TiSi2-type titanium digermanide(010), film 8.5 angstroms in thickness by DFT (r2SCAN) => workfunction 4.50 eV
Cu3Ga8Ge4 (space group C2) by DFT-LDA (remark: doubtful: it includes the strain energy of another functional's geometry) => heat of formation 0.03 eV atom⁻¹
Mg2Pb3S4Se(11-20) (space group R-3m), film 8.0 angstroms in thickness by DFT (PBEsol) (remark: doubtful: the cells may differ in a second way, such as a distortion that only some of them made, so their differences needn't come from the stated change) => E_vac − E_VBM 5.00 eV
La2Pd2Au3 (space group C2/m), neutral B interstitial, 28-atom cell, from the pure elements by r²SCAN+D3(BJ) => defect formation enthalpy ΔHf 1.55 eV
KNaSmTaO5 (space group P4/nmm), (100) surface, 5.7 Å film by DFT (PBEsol) => workfunction 3.64 eV
LaHfNbN3(100) (space group P21/m), film 16.7 angstroms in thickness by DFT (r2SCAN) => surface formation energy 2.23 J/m²
Zr6CuTe2(10-10) (space group P-62m), film 6.6 angstroms in thickness by DFT (r2SCAN) => surface formation energy 1.34 J/m²
CuCNS (space group P63mc), Sn replacing S (SnS), substituted fraction x = 1/8 by DFT-LDA (remark: doubtful) => net spin magnetic moment per cell 0.033 Bohr magnetons
Bi2InS4I (space group C2/m), (010) surface, 7.9 Å film by DFT (r2SCAN) => electron affinity (EA) 3.81 eV
Ti3Mo (space group Fm-3m) by DFT (r2SCAN) (remark: doubtful) => density of states within about 0.4 eV of the Fermi energy 1.292 states/eV per atom, spin polarization around the Fermi energy 20.69 %, largest single-site spin moment (m_max) 1.062 Bohr magnetons
ScAg3Zn2 (space group P63/mmc), W replacing Sc (WSc), substituted fraction x = 1/6 by HSEsol => density of states within about 0.4 eV of the Fermi energy 0.395 states/eV per atom
V5O12 (space group P1), neutral interstitial Li atom (Li(i)), 34-site supercell by SCAN+rVV10 => net spin magnetic moment per cell 2.999 Bohr magnetons, largest single-site spin moment (m_max) 0.962 Bohr magnetons
ordered Mg0.125Zn0.875O (space group R3m), neutral O-site vacancy (VO) (site 2 of 8), relative to the pure elements, supercell of 48 atoms by BEEF-vdW (remark: doubtful: it includes the strain energy of another functional's geometry) => defect formation enthalpy ΔHf 3.47 eV
CaNi2Ga2, (100) film, about 8 Å thick by vdW-DF3-opt2 => workfunction 4.10 eV
Pb4SnSe4Te (space group R-3m), (11-20) surface, 8.7 Å film by vdW-DF2 => E_vac − E_VBM 4.87 eV
hexagonal WO3 (space group P6/mmm) by DFT-LDA => calculated largest energy gap near the Fermi level 0.538 eV, calculated energy gap between occupied and unoccupied states 0.538 eV [expt.: WO3 (P6/mmm): band gap = 2.81 eV (nanostructure, UV-vis diffuse reflectance)]
RuAgO4 (space group C2/c), neutral O-site vacancy (VO) (site 2 of 2), relative to the pure elements, supercell of 24 atoms by hybrid DFT (HSE06) (remark: doubtful: it includes the strain energy of another functional's geometry) => defect formation enthalpy ΔHf 1.05 eV
Ca4ZnAl (space group P4/mmm) by DFT (PBEsol) => lowest zone-centre optic mode frequency (negative when imaginary) 59.46 cm⁻¹
MoNiB2 (space group Pnma) by MACE-MPA-0 (machine-learned potential) => heat of formation -0.37 eV atom⁻¹
ordered Hg0.75Zn0.25Te (space group R3m) by DFT (r2SCAN) => a 4.565 Å, c 44.85 Å, calculated density 7.246 g/cc, mean nearest-neighbour (NN) spacing 2.770 Å, shortest interatomic contact 2.648 Å
layered perovskite Sr2RuO4 (space group I4/mmm), Sc substituting for Ru, 1 in 5 by DFT (r2SCAN) => a 3.876 Å, c 12.80 Å, mean distance between the dopant and its 6 nearest neighbours 2.054 Å, volume change per atom 1.375 %
BiSbSe3 (space group Pmn21), 2D sheet, N = 3 layers by DFT-LDA => directional harmonic mean hole mass ⟨1/mh*⟩⁻¹ 0.545 m_e
RhInBi (space group F-43m) by DFT (PBEsol) (remark: without LO-TO splitting) => ω_max(Γ) 144 cm⁻¹
chalcopyrite magnesium germanium phosphide by DFT (r2SCAN) => a 5.768 Å, c 10.61 Å
Ti5O2(001) (space group C2/c), film 13.4 angstroms in thickness by DFT (PBEsol) => surface formation energy 2.28 J/m²
BaSr3In4P4 (space group I4mm) by DFT (r2SCAN) => cell volume per atom 30.1 Å^3/atom
Fe4Co3Ni9 (space group P-4m2), Pd replacing Ni (PdNi) (site 3 of 5), 11.1% Pd-doped by PBEsol+SOC => density of states within about 0.4 eV of the Fermi energy 0.847 states/eV per atom, net spin magnetic moment per cell 21.28 Bohr magnetons, largest single-site spin moment (m_max) 2.918 Bohr magnetons, maximum on-site orbital magnetic moment (absolute value) 0.072 Bohr magnetons
Y5Ge3 (space group P63/mcm), Au replacing Ge (AuGe), substituted fraction x = 1/12 by r²SCAN+rVV10 => substitution energy E_sub 1.04 eV
Ti4P3 (space group I-43d), Se replacing P (SeP), substituted fraction x = 1/12 by PET-OMat-S (machine-learned potential) => substitution energy E_sub 0.76 eV
Ti9Ge2Te16 (space group C2/m), intermediate pair by hybrid DFT (HSE06) => density of states within about 0.4 eV of the Fermi energy 0.343 states/eV per atom
NbCo4Pt (space group F-43m), neutral Pt-site vacancy (VPt), relative to the pure elements, supercell of 24 atoms by vdW-DF2 (remark: doubtful: it includes the strain energy of another functional's geometry) => defect formation enthalpy ΔHf 1.84 eV
Na3Bi (sodium bismuthide) (space group P-3c1), (10-11) slab, film 10.3 angstroms in thickness by HSE12s+SOC => electron affinity (EA) 3.06 eV